Computed values

When rock-salt SnSb is calculated with PBEsol, the atomic volume is 28.3 Å3/atom. In experiments on it, the volume is 28.79 Å³/atom (diffraction).